1. Ag2GeHgS4 in I-42m, #121: DFT (r2SCAN) αa (300 K) 3.5 ppm/°C, linear thermal expansion coefficient αb at 300 K 3.5 ppm/°C, αc(300 K) 7.7 ppm/°C
2. MoS8W3 in P-6m2, #187: r2SCAN+rVV10 αa (300 K) 5.7 ppm/°C, linear thermal expansion coefficient αb at 300 K 5.7 ppm/°C, αc(300 K) 9.6 ppm/°C
3. triclinic Mg2O7V2: DFT (r2SCAN) αa (300 K) -0.3 ppm/°C, linear thermal expansion coefficient αb at 300 K 11.4 ppm/°C, αc(300 K) 25.0 ppm/°C
4. hexagonal BN: r2SCAN+rVV10 αa (300 K) -2.5 ppm/°C, linear thermal expansion coefficient αb at 300 K -2.5 ppm/°C, αc(300 K) 33.0 ppm/°C; vs experiment: linear thermal expansion coefficient = -2.8 10⁻⁶/K (hexagonal, graphite-like, in the basal plane, 293 K), linear thermal expansion coefficient = 42.3 10⁻⁶/K (hexagonal layered, AA' stacking, along c, 298 to 1280 K, synchrotron powder XRD)